DFT results

| Crystal | Space group | Method | V/N [Å^3/atom] | lab value |
|---|---|---|---|---|
| B20 PtAl | #198 | PET-OMATPES (a learned potential that was trained on r²SCAN), at its own relaxed structure and not DFT's | 14.5 | - |
| YNiAl | #189 | PET-OMat (a learned potential that was trained on PBE), at its own relaxed structure and not DFT's | 18.1 | - |
| cubic Laves phase YFe2 | - | DFT-PBEsol | 15.1 | - |
| Er2CdS4 | Fd-3m | DFT-PBEsol | 24.1 | volume = 24.42 Å³/atom (diffraction) |
| Nb5Si3 | #140 | r²SCAN+rVV10 | 16.0 | volume = 15.91 Å³/atom (diffraction) |
| WOCl4 | I4 | optB86b-vdW | 23.2 | volume = 23.94 Å³/atom (diffraction) |
| ZnCo2O4 | Fd-3m | r²SCANh | 9.3 | - |
| orthorhombic Al2W3O12 | - | r²SCAN, at 300 K with vibrations | 15.5 | - |
| CsGdHgSe3 | #63 | B3LYP | 34.9 | volume = 30.58 Å³/atom (153 K, diffraction) |
| Hf3Ge2 | #127 | DFT (r2SCAN) | 18.8 | - |
| full-Heusler Pd2HfGa | - | PBE0 | 16.3 | - |
| Na2Zn3(SeO3)4 | C2/c | B3LYP | 15.4 | volume = 14.16 Å³/atom (293 K, diffraction) |
| o-Ni4B3 | - | DFT (LDA) | 7.9 | volume = 8.36 Å³/atom (diffraction) |
| antifluorite Rb2O | - | MACE-MPA-0 (a learned potential that was trained on PBE), at its own relaxed structure and not DFT's | 26.5 | volume = 25.52 Å³/atom (diffraction) |
| NaSc(SeO3)2 | #62 | rev-vdW-DF2 | 14.4 | volume = 14.24 Å³/atom (298 K, diffraction) |
| C15 GdPt2 | - | DFT (r2SCAN) | 19.0 | volume = 18.54 Å³/atom (diffraction) |
| SrCd2Sb2 | #164 | HSE06+D3 | 28.8 | volume = 30.04 Å³/atom (diffraction) |
| W5Si3-type Cr5Si3 | - | vdW-DF3-opt2 | 11.6 | volume = 12.18 Å³/atom (diffraction) |
| zinc-blende AlSb | - | r²SCAN+D4 | 29.2 | volume = 28.86 Å³/atom (diffraction) |
| mixed-valence perovskite CsAuI3 | - | optB88-vdW | 41.3 | volume = 41.49 Å³/atom (297 K, diffraction) |
| ICl | #14 | r²SCAN-L | 36.7 | volume = 35.72 Å³/atom (diffraction) |
| alpha-Sc | - | DFT (r2SCAN) | 24.9 | volume = 24.81 Å³/atom (diffraction) |
| Th3P4-type La3Se4 | - | r²SCANh | 26.9 | volume = 26.45 Å³/atom (diffraction) |
| NaH | Fm-3m | r²SCAN+D4 | 13.7 | volume = 14.53 Å³/atom (diffraction) |